First-principles data

[PET-OMat-S (machine-learned potential)] trigonal Au5Ni3Sn8 [#164] (remark: without LO-TO splitting): top optical phonon = 225 cm⁻¹
[PBEsol] orthorhombic Fe3NiB2 [#63], under biaxial strain of -1% in the (001) plane: volume = 8.5 Å³ per atom
[PBE+D3(BJ)] orthorhombic PbHg2ZnTe4 [#39] (remark: doubtful): mean electron mass = 0.24 electron masses
[PBEsol] trigonal ZrSi3C2Ge2 [#156] (remark: doubtful): density of states within about 0.2 eV of the Fermi level = 0.130 states/eV per atom
[PBE+D3(BJ)] orthorhombic VW2NbS8 [#25]: energy of formation = -1.00 eV per atom
[PET-OMat-S+D3(BJ) (machine-learned potential)] rhombohedral CdInAlO4 [#160], shear strain of +6.75% between the [11-20] and [0001] directions: energy relative to the unstrained cell = 4.087 meV/atom, shear stress = 1.552 GPa
[PBEsol] cubic Ca6TiO8 [#225]: computed smallest direct gap = 3.485 eV
[rev-vdW-DF2] CaSnCdO3 [P4mm]: volume = 16.3 Å³ per atom
[PET-MAD-S 1.6 (machine-learned potential)] anatase TiO2 [I41/amd], +3% biaxial strain in the (001) plane (remark: without LO-TO splitting): top optical phonon = 556 cm⁻¹ [experiment: unstrained TiO2 (anatase, I41/amd): highest zone-centre phonon 639 cm⁻¹ (powder, Raman)]
[PBE] tetragonal Pb2GaVO6 [#123]: volume = 12.1 Å³ per atom
[r²SCAN+D4] Li6O2ClBr [P4/mmm], +3.6% uniaxial strain along [001] (remark: doubtful; without LO-TO splitting): top optical phonon = 739 cm⁻¹
[vdW-DF-C09] orthorhombic In2GaPAs2 [#44]: volume = 25.9 Å³ per atom
[rev-vdW-DF2] SnGe3O4 [Pm]: energy of formation = -1.30 eV per atom
[PBEsol] tetragonal Cs3BrI2 [#123], under biaxial strain of +1% in the (001) plane: computed band gap = 3.78 eV
[PBE0@PBE] tetragonal Zn2STe [#115], under biaxial strain of -0.75% in the (110) plane: computed band gap = 2.46 eV [experiment: unstrained ZnS0.5Te0.5 (alloy): band gap 2.36 eV]
[MACE-MPA-0 (machine-learned potential)] Y3TiO6 [P-62m], +1% biaxial strain in the (0001) plane: volume = 17.8 Å³ per atom